Calculated properties

ordered Ba0.5Sr0.5HfO3 [Cmmm, orthorhombic] by PBE (remark: doubtful) -> directionally averaged hole effective mass (harmonic mean) 1.348 m_e
In2GaP3(11-20) surface [P3m1, trigonal], film thickness 6.1 Å by PET-OMAD-S (machine-learned potential) -> surface formation energy 0.74 J/m²
NaTaO3 [R3c], (11-20) surface, 11.0 Å film by PBEsol -> average nearest-neighbor distance ⟨dNN⟩ 1.981 Å, slab thickness between the outermost nuclei 10.27 Å, minimum distance between any two atoms 1.804 Å
Sc2AlN3 [P-3m1], neutral Sc vacancy (site 1 of 3), 48-atom cell, from the pure elements by PET-OMat-S (machine-learned potential) -> defect formation enthalpy ΔHf 8.73 eV
WIrO4(010) surface [Cmmm, orthorhombic], film thickness 13.5 Å by PBE -> average nearest-neighbor distance ⟨dNN⟩ 1.975 Å, slab thickness between the outermost nuclei 12.64 Å, minimum distance between any two atoms 1.921 Å
In2SeS [P-3m1] by PBE+D3(BJ) -> elastic tensor component C13 13.95 GPa, elastic tensor component C33 40.21 GPa, elastic tensor component C44 9.89 GPa, νH 0.276
wurtzite aluminium nitride(10-10) surface, film thickness 8.1 Å by HSE06@PBE -> VBM depth below vacuum 6.52 eV; vs measured: AlN (P63mc): ionisation energy 9.5 eV (air-exposed epitaxial film, unchanged after sputter and anneal, synchrotron ARUPS)
β-zirconium chloronitride by r2SCAN+rVV10 -> V/N 17.3 A^3/atom; vs measured: volume 17.29 Å³/atom (diffraction)
beta-ZrSi [Cmcm], (010) surface, 9.9 Å film by PBEsol -> surface formation energy 2.24 J/m²
Bi2Sb4Te9 [C2/m, monoclinic] by PBE+D3(BJ) -> computed E_gap 0.00 eV
ordered Cd0.5Hg0.25Zn0.25Se [P3m1, trigonal], neutral Zn vacancy (VZn), 32-atom supercell, referenced to the pure elements by PET-MAD-S 1.6 (machine-learned potential) -> defect formation enthalpy ΔHf 3.20 eV
CoPtNi [P3m1, trigonal] by r²SCAN -> D(E) averaged from about 0.4 eV below to about 0.4 eV above EF 1.017 states/eV per atom, spin polarization near the Fermi level -67.50 %, largest local spin magnetic moment μ_spin 2.103 μB
zinc-blende aluminum monophosphide [F-43m, cubic] by LDA -> K0 87 GPa; vs measured: bulk modulus 95 GPa
ZnAl6 [R-3m, rhombohedral], neutral Al vacancy (VAl) (site 2 of 3), calculated in a cell of 28 atoms by LDA -> D(E) averaged from about 0.4 eV below to about 0.4 eV above EF 0.404 states/eV per atom
AuAlC2N4(010) surface [C2/m, monoclinic], film thickness 7.9 Å by HSE06 -> computed E_gap 3.55 eV
CsInI2(10-10) surface [P-3m1, trigonal], film thickness 17.9 Å by PBEsol -> VBM depth below vacuum 5.21 eV
GaBi, (110) film, about 13 Å thick by PBE (remark: doubtful) -> electron work function 3.81 eV
antifluorite dimagnesium silicide by LDA -> K0 57 GPa; vs measured: bulk modulus 57 GPa
ordered NiGe0.5Si0.5(100) surface [Pmn21, orthorhombic], film thickness 10.2 Å by AM05 (remark: doubtful: it includes the strain energy of another functional's geometry) -> surface formation energy 1.96 J/m²
ReSTe [F-43m], (001) surface, 15.3 Å film by SevenNet-0+D3(BJ) (machine-learned potential) -> surface formation energy 0.65 J/m²
MgO [F-43m] by GW (G0W0@PBE) -> computed E_gap 5.50 eV; vs measured: MgO (rock-salt, Fm-3m): band gap 7.8 eV (approximate)
ordered Ga0.75Al0.25P0.75Sb0.25 [Pmm2, orthorhombic] by SCAN -> directionally averaged hole effective mass (harmonic mean) 0.203 m_e
lead monoselenide [Cmcm, orthorhombic] by HSE06@PBE -> computed minimum direct band gap 1.144 eV; vs measured: PbSe (rocksalt, Fm-3m): smallest direct gap 0.29 eV (300 K)
LaYGeI2 [R3m, rhombohedral], two-dimensional (2D) nanosheet, 1L by HSE06 (remark: doubtful) -> VBM depth below vacuum 5.08 eV
CaPbHfTiO6 [Pm, monoclinic] by PBEsol (remark: doubtful) -> electron effective mass m* 1.00 m_e
RhAsI [P3m1, trigonal] by PBEsol -> computed E_gap 0.00 eV
PtPdSe3S [P21, monoclinic] by r²SCAN (remark: doubtful: it includes the strain energy of another functional's geometry) -> ΔHf -0.33 eV atom⁻¹
ordered Na0.5Li0.5C [Imm2, orthorhombic] by PBEsol -> V/N 14.9 A^3/atom
W2SSe3 [P2/m] by rev-vdW-DF2 (remark: doubtful: it includes the strain energy of another functional's geometry) -> ΔHf -0.64 eV atom⁻¹
manganese ditelluride, (001)-oriented film, thickness ≈ 8 Å, Cr substituted for the outermost Mn by LDA -> electron work function 5.12 eV
ordered Mg0.5Cd0.25Zn0.25O [R3m, rhombohedral] by MACE-MPA-0+D3(BJ) (machine-learned potential) -> elastic tensor component C44 68.19 GPa, νH 0.293, longitudinal wave speed cL in a polycrystal 6.756 km s⁻¹, transverse sound velocity vt of the polycrystalline aggregate 3.653 km s⁻¹, Debye temperature from elastic constants 555.3 K
Al2Cu [P-3m1] by MS2 -> D(E) averaged from about 0.4 eV below to about 0.4 eV above EF 0.262 states/eV per atom